Simulation summary

DFT-PBEsol predicts that intermetallic MnFeAu4Ga2 in P4/mmm has a density of states within about 0.2 eV of the Fermi energy of 0.605 states/eV per atom, a degree of spin polarisation around E_F of -52.49 %, a maximum local spin moment of 3.736 μB, an E_MAE (easy axis > 0) of -0.129 meV/atom, a MAE density (easy axis if positive) of -1.331 MJ/m³ and an orbital magnetic moment μ_L of the most magnetic species of -0.006 μB.
Experiment gives WCoBa2O6 (Fm-3m) an ordered moment of 2 μB (cubic double perovskite, rock-salt ordered, powder, for Co, 2 K, neutron diffraction). TPSS predicts that double perovskite WCoBa2O6 has a density of states within about 0.2 eV of the Fermi energy of 0.489 states/eV per atom, a degree of spin polarisation around E_F of -99.99 % and a maximum local spin moment of 2.613 μB.
Experimentally, Co4N (Pm-3m) has an ordered moment of 1.43 μB (film, for Co, 300 K, XMCD). vdW-DF2 gives antiperovskite Co4N a density of states within about 0.2 eV of the Fermi energy of 1.468 states/eV per atom, a degree of spin polarisation around E_F of -80.58 % and a maximum local spin moment of 1.916 μB.
BEEF-vdW predicts that intermetallic Rh2Ni3 in Immm (+1.5% biaxial strain in the (001) plane) has a density of states within about 0.2 eV of the Fermi energy of 1.627 states/eV per atom and a degree of spin polarisation around E_F of -21.72 %.